{"compound": "paraelectric BaAl2O4", "method": "HSE06", "volume [Å³ per atom]": 14.9, "measured": "volume 14.88 Å³/atom (diffraction)"}
{"compound": "Y4ZnAl3", "space_group": "P4/mmm", "method": "HSE06", "remark": "doubtful: it includes the strain energy of another functional's geometry", "formation energy [eV per atom]": -0.49}
{"compound": "La2InGa", "space_group": "P4/mmm", "method": "v2-sregTM", "density of states within about 0.2 eV of the Fermi level [states/eV per atom]": 0.553, "mean Fermi velocity [10⁵ m/s]": 3.446}
{"compound": "Ga4N3As", "space_group": "Pmm2", "method": "PBEsol", "formation energy [eV per atom]": -0.30}
{"compound": "InAlP2", "space_group": "P-4m2", "system": "at 0.5 GPa", "method": "HSE06", "lowest optical phonon at the zone centre (negative if imaginary) [cm⁻¹]": 65.04}
{"compound": "Al5B2P2Sb5", "space_group": "R3m", "method": "LDA", "remark": "doubtful: it includes the strain energy of another functional's geometry", "formation energy [eV per atom]": 0.14}
{"compound": "Cu2ZnTiS2Se2", "space_group": "Fmm2", "method": "PET-OMat-S+D3(BJ) (machine-learned potential)", "volume [Å³ per atom]": 19.9}
{"compound": "Be2Hg2STe3", "space_group": "Pmm2", "system": "-3% biaxial strain in the (001) plane", "method": "optB86b-vdW", "volume [Å³ per atom]": 25.5}
{"compound": "wurtzite ZnTe", "space_group": "P63mc", "method": "PET-OMat-S (machine-learned potential)", "mean lattice thermal conductivity at 300 K [W/(m K)]": 13.28, "lattice thermal conductivity across the c axis at 300 K [W/(m K)]": 13.18, "lattice thermal conductivity along the c axis at 300 K [W/(m K)]": 13.48, "mean lattice thermal conductivity at 300 K with a single isotope of each element [W/(m K)]": 13.69, "measured": "ZnTe (F-43m): thermal conductivity 0.18 W/(cm K) (300 K, lattice part), thermal conductivity 18 W/(m K) (300 K); ZnTe (cubic, F-43m): thermal conductivity 0.18 W/(cm K) (300 K)"}
{"compound": "TaRu3B", "space_group": "Pm-3m", "method": "HSE03+SOC", "density of states within about 0.2 eV of the Fermi level [states/eV per atom]": 0.207}
{"compound": "Na2Al2OSe3", "space_group": "C2", "method": "r2SCAN", "electron effective mass [electron masses]": 0.27}
{"compound": "Lu2HfC2", "space_group": "Immm", "method": "PET-MAD-S 1.6 (machine-learned potential)", "highest zone-centre vibration of the computed cell [cm⁻¹]": 560.3}
{"compound": "BaMgOPo", "space_group": "P63mc", "system": "+3% biaxial strain in the (0001) plane, other dimensions held", "method": "r2SCAN", "remark": "without LO-TO splitting", "highest zone-center phonon [cm⁻¹]": 622}
{"compound": "HgCu2S2Te", "space_group": "P3m1", "method": "PBEsol", "density of states within about 0.4 eV of the Fermi level [states/eV per atom]": 0.602}
{"compound": "CaYCuGa", "space_group": "F-43m", "method": "PBEsol+SOC", "volume [Å³ per atom]": 21.6}
{"compound": "M'-YTaO4", "system": "-0.5% biaxial strain in the (010) plane", "method": "r2SCAN", "volume [Å³ per atom]": 12.2, "measured": "unstrained YTaO4 (P2/c): volume 12.25 Å³/atom (diffraction)"}
{"compound": "Cu4TaNb3O12", "space_group": "C2", "method": "PBEsol", "transverse speed of sound in a polycrystal [km/s]": 2.111, "elastic Debye temperature [K]": 291.5}
{"compound": "GaBr2I", "space_group": "P63/mmc", "method": "HSE06", "calculated band gap [eV]": 1.80}
{"compound": "Ga5P4Sb", "space_group": "R3m", "system": "at 3 GPa", "method": "SG4", "remark": "without LO-TO splitting", "highest zone-center phonon [cm⁻¹]": 386}
{"compound": "SrZnO2", "space_group": "R-3m", "system": "-2.4% biaxial strain in the (0001) plane", "method": "HSE06", "volume [Å³ per atom]": 18.4, "measured": "unstrained SrZnO2 (Pnma): volume 13.90 Å³/atom (diffraction)"}
{"compound": "CsBe2BO3F2", "space_group": "R32", "method": "PBEsol", "lowest optical phonon at the zone centre (negative if imaginary) [cm⁻¹]": 68.30, "mean lattice thermal conductivity at 300 K [W/(m K)]": 3.259, "lattice thermal conductivity across the c axis at 300 K [W/(m K)]": 4.321, "lattice thermal conductivity along the c axis at 300 K [W/(m K)]": 1.136, "mean lattice thermal conductivity at 300 K with a single isotope of each element [W/(m K)]": 3.279}
{"compound": "RbLaSnBr6", "space_group": "P312", "system": "+2% biaxial strain in the (11-20) plane, other dimensions held", "method": "HSE06", "calculated band gap [eV]": 4.34}
{"compound": "MgCdGe2P3As", "space_group": "P1", "system": "+4.5% uniaxial strain along [010], other dimensions held", "method": "r2SCAN", "mean distance to the nearest neighbour [Å]": 2.432, "shortest distance from As to its first shell of neighbours [Å]": 2.464, "longest distance from As to its first shell of neighbours [Å]": 2.689}
{"compound": "La3Cd2Sn2", "space_group": "Immm", "method": "MS2", "remark": "doubtful: it includes the strain energy of another functional's geometry", "formation energy [eV per atom]": -0.64}